r²SCAN+rVV10 run on Cr2OSeBr2 (space group No. 59), at 1 GPa finished: volume = 20 Å³/atom
PET-MAD-S 1.6 (machine-learned potential) run on GaCr2C MAX phase, -1% biaxial strain in the (0001) plane finished: volume = 11 Å³/atom
PET-OMat-S (machine-learned potential) run on AuZr4C2As (space group No. 187) finished: volume = 17 Å³/atom
PBEsol run on ZrB12 (zirconium boride) (space group No. 225), -1.2% biaxial strain in the (111) plane finished: volume = 8 Å³/atom [experimental value: unstrained ZrB12 (Fm-3m): volume 7.81 Å³/atom (140 K, diffraction)]
PBEsol run on TiRh2Al5 intermetallic (space group No. 8), -1.6% uniaxial strain along [001] finished: volume = 15 Å³/atom
r²SCAN run on CdLa2MnO6 (cadmium lanthanum manganese oxide) (space group No. 146), R3 order with 57% unlike pairs finished: volume = 13 Å³/atom
PET-OMAD-S (machine-learned potential) run on Mo3GeSi5 (space group No. 107), +2% biaxial strain in the (110) plane finished: volume = 14 Å³/atom
HSE06 run on Sc2ZnAl intermetallic (space group No. 123) finished: volume = 19 Å³/atom
PBEsol run on AlNaSTe (space group No. 24) finished: volume = 27 Å³/atom
PBEsol run on Sn2Ge3Se5 (space group No. 71), +3% biaxial strain in the (001) plane finished: volume = 24 Å³/atom
MACE-MPA-0 (machine-learned potential) run on RuPtRhAl intermetallic (space group No. 216) finished: volume = 14 Å³/atom
MACE-MPA-0 (machine-learned potential) run on CuZn2P2O8 (space group P-1), -3.6% biaxial strain in the (100) plane finished: volume = 11 Å³/atom